Calculated properties

compound	symmetry	case	experimental value	method	computed bandgap [eV]
iridium germanide Ir₃₁Ge	Pm3̄m, #221	without spin polarization	-	DFT (r2SCAN)	0.0
iridium copper boride IrCuB	Fdd2, #43	-	-	DFT (r2SCAN)	0.0
FeAl	P4/mmm	-	FeAl (Pm-3m): band gap = 0 eV (metallic, no gap)	DFT (r2SCAN)	0.0
Sc₂GeTe₄	C2/m, #12	-	-	r2SCANh	1.5
1T-Ta₂CS₂	-	-	-	vdW-DF3-opt2	0.0
molybdenum aluminum carbide MoAl₁₅C₈	P3m1, #156	-	-	hybrid DFT (HSE06)	0.0
SrSnGeO₅	P1̄, #2	-	-	hybrid DFT (HSE06)	4.4
strontium magnesium tungsten oxide Sr₂MgWO₆	P2₁/c, #14	-	Sr2MgWO6 (phase not stated): optical gap = 3.6 eV (absorption onset, approximate)	an optimally tuned hybrid with spin-orbit coupling	5.2
MgAl2S4	Pnma	-	band gap = 4.14 eV (single crystal, 300 K, optical energy gap)	hybrid DFT (HSE06)	4.0
sodium silver sulfide Na₃AgS₂	Ibam, #72	-	-	DD-r2SCANH with spin-orbit coupling	4.3
δ-WO₃	-	-	band gap = 2.6 eV (δ (triclinic), before transition to ε phase near -40 C)	hybrid DFT (HSE06)	3.0
Ag₂AlBS₄	I4̄, #82	-	-	hybrid DFT (HSE06)	3.2